Computed values

α-Si3N4, [0001] axis strained by -1.5%, remaining dimensions unchanged by PW91 → reciprocal of the direction-averaged inverse hole effective mass 1.317 m₀
rutile TiO2, (001) plane strained biaxially by +1.5% by Buckingham (force field) → cell volume per atom 10.3 A^3/atom [measured: unstrained TiO2 (P42/mnm): volume = 10.39 Å³/atom (diffraction)]
orthorhombic H2Mg2SiO5 (space group Imm2), (001) plane strained biaxially by +1% by PBEsol → strain energy 0.879 meV per atom, mean in-plane stress (negative in compression) 1.421 GPa
Mn2ZnS3 (space group Immm) by HSEsol (remark: not the ground state) → max. atomic spin moment ms 4.358 μB
rhombohedral RuIrSi4 (space group R-3m) by MACE-MPA-0 (machine-learned potential) (remark: doubtful: it relaxed to a cell whose proportions differ from the given one's by over 8%; without LO-TO splitting) → highest Γ-point phonon frequency 329 1/cm
hexagonal BaAgAs (space group P6_3/mmc), uniaxial strain ε = -0.75% along [0001] by SevenNet-l3i5+D3(BJ) (machine-learned potential) → strain energy 0.226 meV per atom, σ (uniaxial, tension positive) -0.359 GPa
trigonal Cu2InAlO4 (space group P-3m1) by PW91 → average electron effective mass 0.52 m₀
hexagonal Cs6CuAgO2 (space group P-6m2) by r²SCAN → cell parameter a 8.033 Å, unit cell dimension c 7.183 Å, density ρ 4.140 g/cm3, mean nearest-neighbour distance 3.064 Å, d_min(O–first shell) 2.826 Å, maximum distance from O to its first-shell neighbors 2.826 Å
YNbO4 (space group Cmmm), at 2.5 GPa by PBE → computed lowest direct band-gap energy E_dir 2.432 eV [measured: YNbO4 (monoclinic fergusonite, C2/c) at ambient pressure: band gap = 4.55 eV (powder, UV-vis diffuse reflectance)]
orthorhombic MnCdB4H16 (space group Cmm2), cell parameters taken from MgCdB4H16 by PBEsol → magnetic moment 0.23 Bohr magnetons per atom
PdCoOSe (space group R3m) by WC → DOS within ~0.2 eV of EF 0.659 states/eV per atom, average vF 2.076 10⁵ m/s
hexagonal NbMoRh6 (space group P-6m2) by SevenNet-0 (machine-learned potential) → heat of formation -0.40 eV/atom
trigonal InSc2N3 (space group P-3m1) by LDA (remark: without LO-TO splitting) → highest Γ-point phonon frequency 630 1/cm
hexagonal diamond Si, uniaxial strain ε = +2.4% along [1-100] by SCAN (remark: without LO-TO splitting) → highest Γ-point phonon frequency 521 1/cm [measured: unstrained Si (4-layer polytype, P63/mmc): highest zone-centre phonon = 516 cm⁻¹ (powder, Raman at room temperature)]
monoclinic SnSTe (space group P2_1/m), (010) plane strained biaxially by +3% by LDA → DOS within ~0.2 eV of EF 0.272 states/eV per atom
orthorhombic TiGeO4 (space group Cmmm), cell parameters taken from HfGeO4 by PBEsol (remark: without LO-TO splitting) → highest Γ-point phonon frequency 691 1/cm